{"formula": "Ni3Si", "sg": "Pm-3m", "experiment": "band gap 0 eV (metallic, no gap)", "xc": "r2SCAN meta-GGA", "calculated energy gap [eV]": 0.00}
{"formula": "Bi2SbGaSe6", "sg": "R3m", "xc": "PBEsol+D3(BJ)", "calculated energy gap [eV]": 0.16}
{"formula": "Li2MgSiS4", "sg": "I-4", "case": "+2% biaxial strain in the (001) plane, other dimensions held", "xc": "HSE06 hybrid DFT", "calculated energy gap [eV]": 4.56}
{"formula": "BaCdIrZn6", "sg": "P3m1", "xc": "HISS", "calculated energy gap [eV]": 0.00}
{"formula": "Ni2AuCuIn8", "sg": "P422", "case": "+0.75% shear strain between [001] and [110]", "xc": "HSEsol", "calculated energy gap [eV]": 0.00}
{"formula": "Cd2Mg4S5Se", "sg": "P3m1", "case": "+4.5% shear strain between [11-20] and [0001]", "xc": "HSE06 hybrid DFT", "calculated energy gap [eV]": 2.28}
{"formula": "TiSn2S5Se", "sg": "Cm", "xc": "HSE06+D3", "calculated energy gap [eV]": 1.02}
{"formula": "TaPdTe4", "sg": "Cm", "xc": "MGGAC", "calculated energy gap [eV]": 0.00}
{"formula": "rock-salt NbC", "case": "-1.6% biaxial strain in the (110) plane", "experiment": "unstrained NbC (Fm-3m): band gap 0 eV (a metal, no gap)", "xc": "DFT-LDA", "calculated energy gap [eV]": 0.00}
{"formula": "LiSe", "sg": "Cmce", "xc": "QSGW", "calculated energy gap [eV]": 3.12}
{"formula": "Ga4AlP5", "sg": "I-4m2", "xc": "HSE06 hybrid DFT", "calculated energy gap [eV]": 2.27}
{"formula": "PbSn4S5", "sg": "R-3m", "case": "+2.4% uniaxial strain along [0001]", "xc": "HSE06 hybrid DFT", "calculated energy gap [eV]": 0.00}
{"formula": "BiAs7S12", "sg": "Pm", "case": "+1.6% biaxial strain in the (010) plane, other dimensions held", "xc": "r2SCAN+rVV10", "calculated energy gap [eV]": 1.10}
{"formula": "SrSc2ZrO6", "sg": "P4/mmm", "xc": "DFT-LDA", "calculated energy gap [eV]": 1.38}
{"formula": "BaNa2GeSSe3", "sg": "P1", "xc": "HSE06 hybrid DFT", "calculated energy gap [eV]": 2.80}
{"formula": "HfVNb2N2", "sg": "Amm2", "xc": "r2SCAN meta-GGA", "calculated energy gap [eV]": 0.00}
{"formula": "Ti5Mo4", "sg": "P-3m1", "case": "-2.4% biaxial strain in the (10-10) plane", "xc": "HSE06 hybrid DFT", "calculated energy gap [eV]": 0.00}
{"formula": "C18H4F4N4S4", "sg": "P-1", "case": "at 1 GPa", "xc": "HSE06+D3", "calculated energy gap [eV]": 1.83}
{"formula": "CdZrSi2O7", "sg": "C2", "case": "-4.5% uniaxial strain along [100], other dimensions held", "xc": "HSE06 hybrid DFT", "calculated energy gap [eV]": 5.69}
{"formula": "Cd2Mn2SSe3", "sg": "P1", "case": "+2.4% uniaxial strain along [001], other dimensions held", "xc": "CAM-B3LYP", "calculated energy gap [eV]": 4.87}
{"formula": "TaP", "sg": "I41md", "case": "+1.6% uniaxial strain along [110], other dimensions held", "experiment": "unstrained TaP (I41md): band gap 0 eV (metallic, no gap)", "xc": "HSE06 hybrid DFT", "calculated energy gap [eV]": 0.00}
{"formula": "K2AgYb3S6", "sg": "C2/m", "xc": "HSE12", "remark": "doubtful: a missing or small moment may come from starting with too little spin, or none", "calculated energy gap [eV]": 0.00}
{"formula": "Pb4CdTe5", "sg": "C2/m", "xc": "DFT (PBEsol)", "calculated energy gap [eV]": 0.19}
{"formula": "hexagonal CdS", "case": "+1% uniaxial strain along [1-100], other dimensions held", "experiment": "unstrained CdS (wurtzite, P63mc): band gap 2.42 eV (at Γ)", "xc": "HSE06 hybrid DFT", "calculated energy gap [eV]": 2.16}